DFT results

Task: estimate the DFT (r2SCAN) result for Cu4CdSn in P63mc.
Answer: mean atomic volume 14.6 Å³/atom

Q: What does DFT (r2SCAN) give for double perovskite Ca2MgIrO6?
A: The mean atomic volume is 11.4 Å³/atom.

Q: What does r2SCAN+rVV10 give for ThAsS in P4/nmm, no. 129?
A: The density ρ is 8.41 g/cm3, the energy above the lowest-energy combination of other phases is 19 meV per atom, the E_coh is 5.95 eV per atom and the density of states at the Fermi level is 0.33 per eV per atom.

Task: estimate the r2SCAN+rVV10 result for Hg2GeSe4 in Pc, no. 7.
Answer: mean atomic volume 26.5 Å³/atom
As measured, Hg2GeSe4 (I-4) has a volume of 25.93 Å³/atom (diffraction).

Q: What does hybrid DFT (HSE06) give for ordered Sr0.5Ca0.5Ta1.5Nb0.5Si4O14 in P1, no. 1?
A: The theoretical band gap Eg is 5.15 eV.

Task: estimate the r2SCAN+rVV10 result for Tl2SiTe2Se in P21/c.
Answer: formation energy from the elements -0.35 eV per atom

Q: What does r2SCAN+rVV10 give for YOI in Pnma, no. 62?
A: The formation energy from the elements is -2.92 eV per atom.

Q: What does DFT (r2SCAN) give for GaAl3As4 in R3m?
A: The G-modulus is 46 GPa and the tensile modulus is 114 GPa.

Q: What does DFT (PBEsol) give for the (0001) surface of CuPdTe2 in P-3m1?
A: The E_surf is 0.44 J m⁻².

Q: What does r2SCAN+rVV10 with independent particles and HSE06's gap, where absorption reaches 1 per μm give for stannite-type Cu2CdGeTe4 (remark: by direct transitions alone, 0.08 eV above the indirect gap)?
A: The optical absorption edge taken at α = 1 μm⁻¹ is 0.76 eV.

Q: What does r2SCAN+U give for CaFeF5 in C2/c, no. 15?
A: The magnetic moment per atom is 0.00 Bohr magnetons per atom.

Task: estimate the DFT (r2SCAN) result for a (3 1 2)-oriented surface of MnCo2Ga4 in P4/mmm, no. 123.
Answer: workfunction 4.30 eV

Q: What does Meep, on r2SCAN give for Ca4Y2Pb2CO in P4/mmm (gap: HSE06, wavelength: 365, period: 100, width: 30, height: 150)?
A: The ER of the wire-grid polarizer (WGP) at 365 nm is 33.0 dB and the pass-axis transmittance of the wire grid at 365 nm is 64 %.

Q: What does DFT (r2SCAN) give for the (111) surface of LaOS in Cmce?
A: The E_surf is 0.81 J m⁻².

Q: What does DFT (r2SCAN) give for a (1 1 0)-oriented surface of TaBeB in I-4m2, no. 119?
A: The E_surf is 3.71 J m⁻².

Task: estimate the DFT (r2SCAN) result for ScAlTiO5 in Amm2.
Answer: mean atomic volume 11.3 Å³/atom